First-principles data

DFT (PBEsol) predicts that Lu6Bi2O (Fm-3m) has a volume of 23 Å³ per atom. optPBE-vdW predicts that Np2Rh2In (P4/mbm, #127) has a volume of 21 Å³ per atom. DFT (r2SCAN) predicts that dibarium ferrite (P4/mmm, #123) (remark: not the ground state) has a volume of 14 Å³ per atom. PET-MAD-S 1.6+D3(BJ) (machine-learned potential) gives gallium orthotantalate (P1, #1) a volume of 11 Å³ per atom. DFT (PBEsol) gives Ga6BP6Sb (R3m, #160) a volume of 20 Å³ per atom. MACE-MPA-0 (machine-learned potential) gives Cr2Mn3Al (P4/mmm) (-0.75% biaxial strain in the (100) plane) a volume of 12 Å³ per atom. SCAN+rVV10 predicts that K6AsBi (P-6m2, #187) (+0.5% biaxial strain in the (10-10) plane) has a volume of 41 Å³ per atom. DFT (r2SCAN) predicts that Al2GeSe (I-42d) has a volume of 24 Å³ per atom. In experiments on V3Sn (Pm-3n), the volume is 15.23 Å³/atom (diffraction). DFT (PBEsol) predicts that A15 V3Sn has a volume of 15 Å³ per atom. MS0 gives SrHfSe3 (I4/mcm) a volume of 27 Å³ per atom. MACE-MPA-0 (machine-learned potential) gives CuPt-ordered In2AsSb (R3m) (at 6 GPa) a volume of 30 Å³ per atom. hybrid DFT (HSE06) predicts that Pb2Mg2SSe3 (P4mm, #99) (+1.5% biaxial strain in the (110) plane) has a volume of 25 Å³ per atom. DFT (PBEsol) gives TaNb2Mo8 (C2/m, #12) a volume of 16 Å³ per atom. MACE-MPA-0 (machine-learned potential) gives Ga5Al2P3Sb4 (R3m, #160) (+3% biaxial strain in the (0001) plane) a volume of 27 Å³ per atom. DFT (PBEsol) gives Ga2AlB2As5 (Cm, #8) (-1% biaxial strain in the (010) plane) a volume of 19 Å³ per atom. In the lab, In2Si2O7 (C2/m) at ambient pressure shows a volume of 11.89 Å³/atom (300 K, diffraction). DFT (r2SCAN) gives pyrochlore indium pyrosilicate (at 5 GPa) a volume of 9 Å³ per atom. SevenNet-l3i5 (machine-learned potential) gives Fe3Ir2PdNi6 (Pmm2, #25) (-2.4% biaxial strain in the (001) plane) a volume of 12 Å³ per atom. DFT (PBEsol) predicts that Mn2CoPt2Pd3 (Amm2, #38) (at 10 GPa) has a volume of 13 Å³ per atom. DFT (r2SCAN) predicts that CoPd3Pt3 (R3m, #160) (spins alternating (0001) planes) has a volume of 15 Å³ per atom. DFT (r2SCAN) gives Sn4Se3Te (Cmmm, #65) (-2.4% biaxial strain in the (010) plane) a volume of 27 Å³ per atom. DFT (r2SCAN) gives Ta4Fe2NiPtSn4 (I-4, #82) a volume of 18 Å³ per atom. PET-OMat-S (machine-learned potential) gives InGa2AlAs4 (Pm, #6) a volume of 25 Å³ per atom. DFT (r2SCAN) gives ScTi5N6 (C2/m) (at 4 GPa) a volume of 10 Å³ per atom. In experiments on V2MoO8 (Cmm2), the volume is 13.18 Å³/atom (diffraction). DFT (PBEsol) gives V2MoO8 (C2/m, #12) a volume of 12 Å³ per atom.